Computed values

Calculations on SnBi4Se7 (P-3m1) with r2SCAN+rVV10 yield a calculated minimum direct band gap of 0.554 eV.
With HISS, we obtain for Al3Ga2Sb2As3 (Cm) a calculated minimum direct band gap of 1.932 eV.
Calculations on Mg4Sn3GeAs8 (P1) with LDA yield a calculated minimum direct band gap of 0.491 eV.
Calculations on Ca2MgAsSb (Cmc21) (at 4 GPa) with revM11 yield a calculated minimum direct band gap of 6.272 eV.
With HSE06, we obtain for In3PSb2 (I-4m2) a calculated minimum direct band gap of 0.313 eV.
Calculations on rhombohedral Bi2Se3 (R-3m) (-1.2% uniaxial strain along [11-20]) with HSE06+D3(BJ) yield a calculated minimum direct band gap of 0.586 eV, a strain energy per atom of 0.869 meV/atom and a uniaxial stress σ (positive in tension) of -0.856 GPa. Measurements on unstrained Bi2Se3 (tetradymite type, R-3m) find a band gap of 0.28 eV.
With DD-RSH-CAM, we obtain for β-cristobalite-type germanium oxide (I-42d) (uniaxial strain ∥ [001]: -1.2%) a calculated minimum direct band gap of 8.843 eV. When unstrained GeO2 (rutile, P42/mnm) is measured, the band gap is 4.6 eV (single crystal, spectroscopic ellipsometry).
Calculations on LiAgMgSiSe3Te (P1) with GW (G0W0 from HSE06) yield a calculated minimum direct band gap of 2.884 eV.